Formula; Symmetry; System; measured; Theory; Remark; E_f [eV atom⁻¹]
TiHfSrSnO₆; Pmm2; -; -; SevenNet-l3i5 (machine-learned potential); -; -2.82
ordered InTe₀.₅Se₀.₅; P6̄m2; -; -; PET-OMat-S (machine-learned potential); doubtful: it includes the strain energy of another functional's geometry; -0.41
Fe₂HgS₄; Fd3̄m; -; -; LDA; doubtful: it includes the strain energy of another functional's geometry; -0.51
ordered Ba₀.₅Sr₀.₅Hf₀.₅Zr₀.₅O₃; F4̄3m; -; -; LAK; -; -3.69
double perovskite Cs2AgInF6; Fm-3m; -; -; PBE+D3(BJ); -; -2.55
SnIn; P6₃/mmc; -; -; AM05; -; 0.10
Ni₄Pd₃Ge₄Si; I4mm; -; -; GGA-PBEsol; -; -0.36
delta-SnAu; P6₃/mmc; -; formation enthalpy = -30.8 kJ/mol (solution calorimetry); PBE+D3; -; -0.14
ordered Hf₀.₅Ti₀.₅NbSi₂; R3m; -; -; GGA-PBEsol; -; -0.40
M'-type TaYO₄; -; starting from a monoclinic Pc cell; formation enthalpy = -2067 kJ/mol (M' monoclinic, powder, 298 K, oxide melt solution calorimetry with literature oxide enthalpies); MACE-MPA-0 (machine-learned potential); -; -3.43
Cu₄AgRh; Cm; -; -; GGA-PBE; -; 0.10
TaLi₂Te₂; P4̄m2; -; -; PET-OMat-S (machine-learned potential); doubtful: it relaxed to a cell whose proportions differ from the given one's by over 8%; -0.22